Calculations on CCl₃F₃Si (space group C2/m) with r2SCAN+rVV10 yield a volume of 20 Å³ per atom. Measurements on it find a volume of 21.24 Å³/atom (diffraction). With DFT (r2SCAN), we obtain for WMoIrCu (space group Pmm2) (at 5 GPa) a volume of 14 Å³ per atom.